First-principles data

DFT (PBEsol) predicts that SiSe<sub>2</sub> (space group No. 152) (+1% biaxial (0001) strain at constant perpendicular cell length) (remark: without LO-TO splitting) has an ω<sub>max</sub>(Γ) of 428 cm^-1. Experiment gives unstrained SiSe2 (bulk chain structure of edge-sharing tetrahedra, Ibam) a highest zone-centre phonon of 515 cm⁻¹ (Raman).

r2SCAN meta-GGA gives Li2ClBr (space group P3m1) (remark: without LO-TO splitting) an ω<sub>max</sub>(Γ) of 371 cm^-1.

EAM (force field) predicts that PtAl2 (space group I4/mmm) (-2% biaxial strain in the (001) plane) (remark: without LO-TO splitting) has an ω<sub>max</sub>(Γ) of 282 cm^-1.

PET-OMat-S (machine-learned potential) predicts that GaAlP2 (space group P3m1) (remark: without LO-TO splitting) has an ω<sub>max</sub>(Γ) of 425 cm^-1.

DFT (PBE) predicts that Ti<sub>2</sub>CrB<sub>2</sub> (space group No. 127) (remark: without LO-TO splitting) has an ω<sub>max</sub>(Γ) of 717 cm^-1.

PBE+D4 predicts that coloradoite (HgTe) (remark: without LO-TO splitting) has an ω<sub>max</sub>(Γ) of 108 cm^-1. Experimentally, HgTe (zinc blende, F-43m) has a highest zone-centre phonon of 116 cm⁻¹ (film, 1.5 K, resonant Raman scattering).

PET-OMat-S (machine-learned potential) gives TaNbPt<sub>6</sub> (space group No. 123) (remark: without LO-TO splitting) an ω<sub>max</sub>(Γ) of 186 cm^-1.

PET-MAD-S 1.6 (machine-learned potential) gives KCuTiN2 (space group P-4m2, #115) (remark: without LO-TO splitting) an ω<sub>max</sub>(Γ) of 532 cm^-1.

DFT (PBEsol) gives CuWO<sub>3</sub> (space group No. 221) (remark: without LO-TO splitting) an ω<sub>max</sub>(Γ) of 676 cm^-1.

MACE-MPA-0 (machine-learned potential) gives In2GaAlO4 (space group P-3m1) (remark: without LO-TO splitting) an ω<sub>max</sub>(Γ) of 585 cm^-1.

DFT (PBE) predicts that lonsdaleite (C) ((0001) in-plane biaxial strain of +2%) (remark: without LO-TO splitting) has an ω<sub>max</sub>(Γ) of 1254 cm^-1. In the lab, unstrained C (diamond, Fd-3m) shows a highest zone-centre phonon of 1332 cm⁻¹ (single crystal, T2g, Raman).

MACE-MPA-0 (machine-learned potential) predicts that LiNbSe<sub>3</sub> (space group No. 99) (remark: without LO-TO splitting) has an ω<sub>max</sub>(Γ) of 364 cm^-1.